Calculated properties

AlGa3N4 [R3m]; SG4; computed minimum direct band gap 2.113 eV [experiment: AlGa3N4 (alloy, P63mc): band gap = 3.95 eV (film, 106 nm, 300 K, spectroscopic ellipsometry)]
BiAsOS2 [Ima2]; vdW-DF3-opt1; V/N 19.2 A^3/atom
RbClF [I4/mmm]; hybrid DFT (HSE06); computed Eg 4.75 eV
PbS2 (lead(IV) sulfide) [P63mc]; r2SCAN+rVV10; computed Eg 0.25 eV
Pb3Nb5 [Cmmm]; PET-MAD-S 1.6 (machine-learned potential); bulk elastic modulus 131 GPa
Au2ScYMg [I-4m2]; DFT-PBEsol (remark: without LO-TO splitting); ω_max(Γ) 324 1/cm
RbLiSO4 (lithium rubidium sulfate) [F-43m]; MACE-MPA-0 (machine-learned potential); bulk elastic modulus 45 GPa
ZrAuGa [F-43m], +1.5% uniaxial strain along [001]; DFT (r2SCAN); ρ 9.635 g/cm3; avg. NN distance rNN 2.716 Å; shortest Au–neighbor distance in the first coordination shell 2.716 Å; maximum distance from Au to its first-shell neighbors 2.716 Å; mean transverse strain ε_trans -0.544 %
InSH [P-6m2]; DFT (r2SCAN); ρ 5.642 g/cm3; avg. NN distance rNN 2.342 Å; a-axis lattice constant 3.632 Å; unit-cell edge length c 3.810 Å; average distance from the In site to its 3 nearest neighbors 2.097 Å
Bi2Sr2O2S3 [C2/m]; DFT-PBEsol; εs 38.1
wurtzite zinc oxide, -1.5% isotropic strain within the (10-10) plane; DD-r2SCANH; computed Eg 3.36 eV [experiment: unstrained ZnO (adamantine, P63mc): band gap = 3.3 eV (300 K)]
Ga3ZnBa [I-4m2]; PET-MAD-S 1.6 (machine-learned potential) (remark: without LO-TO splitting); ω_max(Γ) 179 1/cm
Cd6MgSe6Te [R3m]; optB86b-vdW; computed minimum direct band gap 0.435 eV
YTi2Mn3 [P4/mmm], on the lattice of YTi2Ru3; PBEsol+SOC (remark: doubtful); magnetic moment 0.72 μ_B/atom
SrGeAs2O8 [C2/m]; DFT (r2SCAN) (remark: without LO-TO splitting); ω_max(Γ) 939 1/cm
Co3RhPd [Cmmm]; HSE12 (remark: doubtful: the cell isn't fully relaxed); magnetic moment 1.60 μ_B/atom